| formula | symmetry | system | method | remark | calculated band gap [eV] | experiment |
|---|---|---|---|---|---|---|
| PdSe | P63/mmc | (11-20) surface, 3.8 Å film | DFT (LDA) | - | 0.0 | PdSe (B34, P42/m): band gap = 0.2 eV (polycrystal, thermal gap, n-type) |
| CdCl2 | R-3m, #166 | atomically thin sheet, 1 monolayer | HSE06@PBE | - | 5.3 | bulk CdCl2 (R-3m): band gap = 6.4 eV (single crystal, near-normal-incidence reflectance) |
| SnGe | Pmna | (100) surface, 8.6 Å film, hydrogen-capped | DFT (LDA) | - | 0.5 | - |
| Al2GaAs3(100) surface | I-4m2, #119 | 8.1 Å thick layer | revPBE | - | 1.2 | - |
| alpha-LiFeO2-type InLiO2(110) surface | - | 7.7 Å thick layer | rVV10 | - | 1.3 | InLiO2 (I41/amd): optical gap = 4.0 eV (from a Tauc plot, at an unstated temperature, by diffuse reflectance, on a powder) |
| Bi5SbTe9 | - | atomically thin sheet | r2SCAN+D4 | - | 1.1 | - |
| Ge-III | - | - | DFT-HSE06 | doubtful: the step to a band edge, which was taken from another method's bands, may not hold here | 0.7 | - |
| TiHfCN | P4/mmm | (110) surface, 6.7 Å film | DFT-PBEsol | - | 0.0 | - |
| rutile TiO2(001) surface | - | 7.4 Å thick layer | DFT-HSE06 | - | 3.1 | bulk TiO2 (rutile, P42/mnm): band gap = 3.0 eV |
| BiCdS2Cl(001) surface | Pnma, #62 | 12.5 Å thick layer | HSE06@PBE | - | 1.9 | - |
| In2NP(110) surface | Pmc21, #26 | 6.6 Å thick layer | DFT-PBEsol | - | 1.0 | - |
| cooperite (PtS) | - | (101) slab, 12.1 Å thick layer | DFT-HSE06 | - | 1.4 | bulk PtS (P42/mmc): optical gap = 0.8 eV (298 K) |